Simulation summary

γ′-NNi4 by LDA => magnetic moment per atom 0.24 μB/atom
W3ReS8 (P-6m2) by PBE+D3(BJ) => density ρ 7.970 g/cm^3, mean nearest-neighbor separation 2.404 angstrom, lattice parameter a 3.150 angstrom, unit cell dimension c 24.10 angstrom, average distance from the Re site to its 6 nearest neighbors 2.395 angstrom
Cu2CdSnO4 (P-3m1), -0.75% biaxial strain in the (0001) plane by PBEsol => lattice parameter a 3.386 angstrom, unit cell dimension c 11.55 angstrom, density ρ 6.112 g/cm^3, mean nearest-neighbor separation 1.899 angstrom, shortest O–neighbor distance in the first coordination shell 1.753 angstrom, maximum first-shell O–neighbour separation r_max 1.855 angstrom
thiospinel CuIr2S4, -1.5% biaxial strain parallel to (001) by PET-OMAD-S (machine-learned potential) => volume per atom 16.5 Å³ per atom [observed: unstrained CuIr2S4 (Fd-3m): volume 17.05 Å³/atom (295 K, diffraction)]
ordered Ta0.75Nb0.25S2 (Imm2, #44) by r2SCAN+rVV10 (remark: doubtful: it includes the strain energy of another functional's geometry) => ΔEf -1.25 eV/atom
GeN2Zn (P2_1/c, #14) by mBJ => calculated smallest valence-to-conduction band gap at the same k-point 2.888 eV [observed: GeN2Zn (Pna21): band gap 3.2 eV]
InGaO3 (R3c), +3.6% shear strain between [1-100] and [11-20] by PBEsol => conduction-band effective mass 0.18 m0
AsKO2 (R-3m, #166) by r2SCAN => calculated E_gap 0.64 eV